First-principles data

Crystal  Symmetry  experimental value  Theory  Remark  Calculated band gap [eV]
CdCuRbSe<sub>2</sub>  Cmme, No. 67  -  HSE06 hybrid DFT  -  2.63
PaSb<sub>4</sub>ScSr<sub>2</sub>  P2/m, No. 10  -  HSE06 hybrid DFT  -  0.45
Ba<sub>2</sub>MnTe<sub>5</sub>U  Cmc2<sub>1</sub>, No. 36  -  r²SCAN+rVV10  -  0.29
NiPd<sub>2</sub>Sn<sub>4</sub>  R-3m, No. 166  -  r2SCAN meta-GGA  -  0.00
YCmS3  Cmcm  -  HSE06 hybrid DFT  -  1.65
AuBaTe<sub>3</sub>Tm  Cmcm, No. 63  -  HSE06 hybrid DFT  4f levels left out  1.17
CaIrO<sub>8</sub>Zr<sub>2</sub>  Cmmm, No. 65  -  HSE06 hybrid DFT  -  1.71
ScSiTe<sub>3</sub>  P-31m, No. 162  -  GW (G₀W₀@r²SCAN)  -  1.61
C<sub>2</sub>ClCoNa<sub>3</sub>O<sub>6</sub>  Fd-3, No. 203  -  r²SCAN+U  -  3.35
Cl<sub>3</sub>ErNTb  C2/m, No. 12  -  HSE06 hybrid DFT  4f levels left out  3.08
zinc indium telluride (ZnIn<sub>2</sub>Te<sub>4</sub>)  I-42m, No. 121  ZnIn2Te4 (I-4): band gap 1.4 eV (roughly, a direct gap, at an unstated temperature, by optical absorption)  HSE06 hybrid DFT  -  1.45
In<sub>2</sub>K<sub>2</sub>O<sub>6</sub>Sn  C2/m, No. 12  -  HSE06 hybrid DFT  -  3.85
magnesium selenite (MgSeO<sub>3</sub>)  Pnma, No. 62  -  HSE06 hybrid DFT  -  6.24
CuO<sub>2</sub>Pt  Pmna, No. 53  -  r²SCAN+U  -  0.90
CeNaSe<sub>2</sub>  R-3m, No. 166  -  HSE06 hybrid DFT  -  2.82
Y2O3  P21/m  Y2O3 (Ia-3): band gap 5.6 eV (approximate)  HSE06 hybrid DFT  -  5.22
Ca<sub>2</sub>MnSe<sub>3</sub>  Cmcm, No. 63  -  HSE06 hybrid DFT  -  2.70
Ca<sub>2</sub>O<sub>6</sub>SbSn  P2<sub>1</sub>/m, No. 11  -  HSE06 hybrid DFT  -  0.00
Ge<sub>2</sub>Sr<sub>3</sub>Zn  Pnma, No. 62  -  HSE06 hybrid DFT  -  0.00
Bi2Si2O7  C2/m  -  HSE06 hybrid DFT  -  3.48
C<sub>7</sub>H<sub>4</sub>Cl<sub>4</sub>FGaO  P2<sub>1</sub>/m, No. 11  -  HSE06 hybrid DFT  -  3.72
Sc2S3  Fddd  band gap 2.53 eV (powder, diffuse reflection spectroscopy)  HSE06 hybrid DFT  -  1.99
GeLaNNi<sub>2</sub>  Cmcm, No. 63  -  r2SCAN meta-GGA  -  0.00
BNiPd  Fdd2, No. 43  -  r2SCAN meta-GGA  -  0.00